DFT results

DFT-HSE06 run on CuMg2 (P-3m1), on the lattice of Al2Cu finished: computed band gap = 0.00 eV; vs lab value: unstrained CuMg2 (Fddd): band gap = 0 eV (metallic, no gap)
r2SCAN+D3(BJ)-ATM run on tantalum diselenide (Fmm2) finished: computed band gap = 0.00 eV; vs lab value: TaSe2 (P63/mmc): band gap = 0 eV (a metal, no gap)